When OsN2 (space group Pnnm) is calculated with PET-OMat-S (machine-learned potential), the G_Hill is 207.4 GPa, the Hill Young's modulus EH is 520.4 GPa, the Poisson's ratio (Hill) is 0.254, the longitudinal acoustic velocity (polycrystalline average) is 6.936 km s⁻¹, the polycrystalline transverse sound velocity is 3.982 km s⁻¹ and the Debye temperature ΘD from the average sound velocity is 627.7 K. We ran PET-OMat-S (machine-learned potential) on trigonal PdPtNi6 (space group P-3m1, #164) (2 + 2 superlattice) and found that its G_Hill is 64.21 GPa, its Hill Young's modulus EH is 173.8 GPa, its Poisson's ratio (Hill) is 0.353, its longitudinal acoustic velocity (polycrystalline average) is 5.018 km s⁻¹, its polycrystalline transverse sound velocity is 2.390 km s⁻¹ and its Debye temperature ΘD from the average sound velocity is 348.9 K. We ran PET-OMAD-S (machine-learned potential) on CuIrAl4 (space group Pmmn) (2 + 2 superlattice) and found that its G_Hill is 37.74 GPa, its Hill Young's modulus EH is 101.3 GPa, its Poisson's ratio (Hill) is 0.341, its longitudinal acoustic velocity (polycrystalline average) is 5.036 km s⁻¹, its polycrystalline transverse sound velocity is 2.471 km s⁻¹ and its Debye temperature ΘD from the average sound velocity is 325.9 K. When monoclinic CsKAu2Cl8 (space group C2, #5) (1 + 1 superlattice) is calculated with PET-OMAD-S+D3(BJ) (machine-learned potential), the G_Hill is 5.23 GPa, the Hill Young's modulus EH is 14.03 GPa, the highest zone-center phonon frequency of the computed cell is 358.8 1/cm, the Poisson's ratio (Hill) is 0.341, the longitudinal acoustic velocity (polycrystalline average) is 2.228 km s⁻¹ and the polycrystalline transverse sound velocity is 1.094 km s⁻¹. When CaYSe2 (space group P4/mmm) is calculated with MACE-MPA-0 (machine-learned potential), the G_Hill is 38.85 GPa, the Hill Young's modulus EH is 96.38 GPa, the elastic modulus C11 is 109.1 GPa, the elastic modulus C12 is 57.00 GPa, the elastic modulus C13 is 20.40 GPa and the elastic modulus C33 is 143.2 GPa. We ran PET-MAD-S 1.6 (machine-learned potential) on monoclinic TaTiNbMo3 (space group P2/m, #10) (1 + 1 superlattice) and found that its G_Hill is 66.35 GPa, its Hill Young's modulus EH is 174.5 GPa, its Poisson's ratio (Hill) is 0.315, its longitudinal acoustic velocity (polycrystalline average) is 4.917 km s⁻¹, its polycrystalline transverse sound velocity is 2.555 km s⁻¹ and its Debye temperature ΘD from the average sound velocity is 333.8 K. We ran HSE06 hybrid DFT on cubic CeO2 and found that its G_Hill is 82.98 GPa, its Hill Young's modulus EH is 219.8 GPa, its elastic modulus C11 is 402.5 GPa, its elastic modulus C12 is 111.6 GPa, its elastic modulus C44 is 55.95 GPa and its Poisson's ratio (Hill) is 0.324. When CeO2 (Fm-3m) is measured, the shear modulus is 82.7 GPa (cubic fluorite, ceramic, ultrasonic shear sound speed and XRD density), the Young's modulus is 249 GPa (fluorite, polycrystal, 298 K), the C11 is 403 GPa (fluorite, single crystal, 298 K), the C12 is 105 GPa (fluorite, single crystal, 298 K), the C44 is 60 GPa (Brillouin scattering) and the Poisson's ratio is 0.311 (cubic). We ran PET-OMat-S (machine-learned potential) on tetragonal Co4Fe2AlGa (space group P4/mmm, #123) (1 + 1 superlattice) and found that its G_Hill is 91.93 GPa, its Hill Young's modulus EH is 238.6 GPa, its Poisson's ratio (Hill) is 0.297, its longitudinal acoustic velocity (polycrystalline average) is 6.340 km s⁻¹, its polycrystalline transverse sound velocity is 3.404 km s⁻¹ and its Debye temperature ΘD from the average sound velocity is 499.6 K. We ran DFT (PBEsol) on tetragonal ordered Cr2As0.5P0.5 (space group P4/mmm, #123) (1 + 1 superlattice) (remark: not the ground state) and found that its G_Hill is 39.88 GPa, its Hill Young's modulus EH is 110.8 GPa, its Poisson's ratio (Hill) is 0.389, its longitudinal acoustic velocity (polycrystalline average) is 5.912 km s⁻¹, its polycrystalline transverse sound velocity is 2.517 km s⁻¹ and its Debye temperature ΘD from the average sound velocity is 353.1 K. When triclinic InGaV2O8 (space group P-1, #2) (2 + 2 superlattice) is calculated with PET-MAD-S 1.6 (machine-learned potential), the G_Hill is 65.96 GPa, the Hill Young's modulus EH is 170.9 GPa, the Poisson's ratio (Hill) is 0.296, the longitudinal acoustic velocity (polycrystalline average) is 6.446 km s⁻¹, the polycrystalline transverse sound velocity is 3.471 km s⁻¹ and the Debye temperature ΘD from the average sound velocity is 527.3 K. We ran PET-OMAD-S (machine-learned potential) on orthorhombic In4AlBP2Bi4 (space group C222, #21) (1 + 1 superlattice) and found that its G_Hill is 19.12 GPa, its Hill Young's modulus EH is 50.73 GPa, its Poisson's ratio (Hill) is 0.327, its longitudinal acoustic velocity (polycrystalline average) is 3.355 km s⁻¹, its polycrystalline transverse sound velocity is 1.702 km s⁻¹ and its Debye temperature ΘD from the average sound velocity is 184.3 K. We ran PET-OMAD-S (machine-learned potential) on monoclinic Zn2SnGeAs4 (space group Pc, #7) (2 + 2 superlattice) (remark: doubtful: a label or description may not fit the structure that was computed) and found that its G_Hill is 32.45 GPa and its Hill Young's modulus EH is 82.64 GPa. When triclinic Y8ON (space group P-1, #2) (2 + 2 superlattice) is calculated with SevenNet-0 (machine-learned potential), the G_Hill is 7.69 GPa, the Hill Young's modulus EH is 21.70 GPa, the Poisson's ratio (Hill) is 0.411, the longitudinal acoustic velocity (polycrystalline average) is 3.530 km s⁻¹, the polycrystalline transverse sound velocity is 1.374 km s⁻¹ and the Debye temperature ΘD from the average sound velocity is 148.9 K. When Y2InGaC2O2 (space group P3m1) (1 + 1 superlattice) is calculated with MACE-MPA-0 (machine-learned potential), the G_Hill is 52.77 GPa, the Hill Young's modulus EH is 135.7 GPa, the highest zone-center phonon frequency of the computed cell is 459.2 1/cm, the Poisson's ratio (Hill) is 0.286, the longitudinal acoustic velocity (polycrystalline average) is 5.543 km s⁻¹ and the polycrystalline transverse sound velocity is 3.037 km s⁻¹. When orthorhombic Ag5Pd5Sn2 (space group Pmmm, #47) (1 + 1 superlattice) is calculated with SevenNet-l3i5 (machine-learned potential), the G_Hill is 28.07 GPa, the Hill Young's modulus EH is 77.80 GPa, the Poisson's ratio (Hill) is 0.386, the longitudinal acoustic velocity (polycrystalline average) is 3.804 km s⁻¹, the polycrystalline transverse sound velocity is 1.640 km s⁻¹ and the Debye temperature ΘD from the average sound velocity is 213.1 K. When tetragonal Ta4AuGa (space group I422, #97) is calculated with MACE-MPA-0 (machine-learned potential), the G_Hill is 49.54 GPa, the Hill Young's modulus EH is 138.6 GPa, the elastic modulus C11 is 294.9 GPa, the elastic modulus C12 is 214.7 GPa, the elastic modulus C13 is 176.9 GPa and the elastic modulus C33 is 332.4 GPa. When orthorhombic Mo2Pd3Au3 (space group Pmmm, #47) (1 + 1 superlattice) is calculated with PET-OMat-S (machine-learned potential), the G_Hill is 54.04 GPa, the Hill Young's modulus EH is 147.6 GPa, the Poisson's ratio (Hill) is 0.366, the longitudinal acoustic velocity (polycrystalline average) is 4.243 km s⁻¹, the polycrystalline transverse sound velocity is 1.950 km s⁻¹ and the Debye temperature ΘD from the average sound velocity is 259.1 K. We ran PET-OMat-S (machine-learned potential) on monoclinic TaVNi6 (space group P2_1/m, #11) (2 + 2 superlattice) and found that its G_Hill is 88.10 GPa, its Hill Young's modulus EH is 232.4 GPa, its Poisson's ratio (Hill) is 0.319, its longitudinal acoustic velocity (polycrystalline average) is 5.666 km s⁻¹, its polycrystalline transverse sound velocity is 2.921 km s⁻¹ and its Debye temperature ΘD from the average sound velocity is 428.4 K. We ran MACE-MPA-0 (machine-learned potential) on tetragonal Zr2Ta2FeCo (space group P422, #89) (2 + 2 superlattice) and found that its G_Hill is 43.65 GPa, its Hill Young's modulus EH is 120.1 GPa, its Poisson's ratio (Hill) is 0.375, its longitudinal acoustic velocity (polycrystalline average) is 4.515 km s⁻¹, its polycrystalline transverse sound velocity is 2.018 km s⁻¹ and its Debye temperature ΘD from the average sound velocity is 263.5 K. We ran PET-OMat-S (machine-learned potential) on tetragonal Pd2Pt2CoNi (space group P4mm, #99) (1 + 1 superlattice) and found that its G_Hill is 75.47 GPa, its Hill Young's modulus EH is 198.9 GPa, its highest zone-center phonon frequency of the computed cell is 239.0 1/cm, its Poisson's ratio (Hill) is 0.318, its longitudinal acoustic velocity (polycrystalline average) is 4.456 km s⁻¹ and its polycrystalline transverse sound velocity is 2.302 km s⁻¹. When trigonal AlAg (space group P-3m1, #164) (4 + 4 superlattice) is calculated with EAM (force field), the G_Hill is 26.26 GPa, the Hill Young's modulus EH is 71.97 GPa, the Poisson's ratio (Hill) is 0.370, the longitudinal acoustic velocity (polycrystalline average) is 4.405 km s⁻¹, the polycrystalline transverse sound velocity is 2.000 km s⁻¹ and the Debye temperature ΘD from the average sound velocity is 260.8 K. We ran PET-MAD-S 1.6 (machine-learned potential) on BaSrMgZnN (space group Pmm2) (2 + 2 superlattice) and found that its G_Hill is 25.31 GPa, its Hill Young's modulus EH is 62.74 GPa, its Poisson's ratio (Hill) is 0.240, its longitudinal acoustic velocity (polycrystalline average) is 4.186 km s⁻¹, its polycrystalline transverse sound velocity is 2.450 km s⁻¹ and its Debye temperature ΘD from the average sound velocity is 273.4 K. We ran PET-OMat-S (machine-learned potential) on orthorhombic OsRuN4 (space group Pmn2_1, #31) (2 + 2 superlattice) and found that its G_Hill is 174.6 GPa, its Hill Young's modulus EH is 441.1 GPa, its Poisson's ratio (Hill) is 0.264, its longitudinal acoustic velocity (polycrystalline average) is 7.202 km s⁻¹, its polycrystalline transverse sound velocity is 4.081 km s⁻¹ and its Debye temperature ΘD from the average sound velocity is 645.5 K. When monoclinic TaAsP (space group Cm, #8) is calculated with PET-OMAD-S (machine-learned potential), the G_Hill is 92.09 GPa, the Hill Young's modulus EH is 228.5 GPa, the highest zone-center phonon frequency of the computed cell is 359.6 1/cm, the Poisson's ratio (Hill) is 0.241, the longitudinal acoustic velocity (polycrystalline average) is 5.314 km s⁻¹ and the polycrystalline transverse sound velocity is 3.105 km s⁻¹. We ran PET-OMAD-S (machine-learned potential) on tetragonal Y6Ru4ZnCd (space group P4/mmm, #123) (1 + 1 superlattice) and found that its G_Hill is 38.28 GPa, its Hill Young's modulus EH is 100.2 GPa, its elastic modulus C11 is 165.0 GPa, its elastic modulus C12 is 54.67 GPa, its elastic modulus C13 is 57.66 GPa and its elastic modulus C33 is 122.2 GPa. We ran DFT-LDA on hexagonal MnCrB4 (space group P6/mmm, #191) (2 + 2 superlattice) (remark: doubtful) and found that its G_Hill is 193.0 GPa, its Hill Young's modulus EH is 477.7 GPa, its elastic modulus C11 is 642.5 GPa, its elastic modulus C12 is 197.6 GPa, its elastic modulus C13 is 168.0 GPa and its elastic modulus C33 is 433.5 GPa. When tetragonal CrHfC2 (space group I4_1/amd, #141) is calculated with DFT (PBEsol), the G_Hill is 134.4 GPa, the Hill Young's modulus EH is 338.7 GPa, the elastic modulus C11 is 446.0 GPa, the elastic modulus C12 is 126.2 GPa, the elastic modulus C13 is 119.2 GPa and the elastic modulus C33 is 500.3 GPa. We ran MACE-MPA-0 (machine-learned potential) on tetragonal LaFeGe (space group P4/nmm, #129) and found that its G_Hill is 28.02 GPa, its Hill Young's modulus EH is 70.54 GPa, its elastic modulus C11 is 106.1 GPa, its elastic modulus C12 is 17.67 GPa, its elastic modulus C13 is 34.02 GPa and its elastic modulus C33 is 61.67 GPa. When RhSnPb (space group Cmce) (1 + 1 superlattice) is calculated with MACE-MPA-0 (machine-learned potential), the G_Hill is 32.85 GPa, the Hill Young's modulus EH is 87.26 GPa, the highest zone-center phonon frequency of the computed cell is 177.8 1/cm, the Poisson's ratio (Hill) is 0.328, the longitudinal acoustic velocity (polycrystalline average) is 3.469 km s⁻¹ and the polycrystalline transverse sound velocity is 1.755 km s⁻¹. When hexagonal Hf6MnInBi (space group P-6, #174) is calculated with MACE-MPA-0 (machine-learned potential), the G_Hill is 45.96 GPa, the Hill Young's modulus EH is 120.8 GPa, the elastic modulus C11 is 169.5 GPa, the elastic modulus C12 is 84.24 GPa, the elastic modulus C13 is 90.07 GPa and the elastic modulus C33 is 122.1 GPa. We ran EAM (force field) on Co2Ni3Pt3Al4 (space group Pc) (2 + 2 superlattice) (remark: doubtful: it relaxed to a cell whose proportions differ from the given one's by over 8%) and found that its G_Hill is 45.17 GPa, its Hill Young's modulus EH is 123.3 GPa, its Poisson's ratio (Hill) is 0.365, its longitudinal acoustic velocity (polycrystalline average) is 4.564 km s⁻¹, its polycrystalline transverse sound velocity is 2.106 km s⁻¹ and its Debye temperature ΘD from the average sound velocity is 297.3 K. When wurtzite InAs is calculated with r2SCAN meta-GGA, the G_Hill is 28.43 GPa, the Hill Young's modulus EH is 73.25 GPa, the elastic modulus C11 is 99.11 GPa, the elastic modulus C12 is 41.96 GPa, the elastic modulus C13 is 30.22 GPa and the elastic modulus C33 is 115.7 GPa. When InAs (F-43m) is measured, the shear modulus is 28 GPa and the Young's modulus is 74 GPa.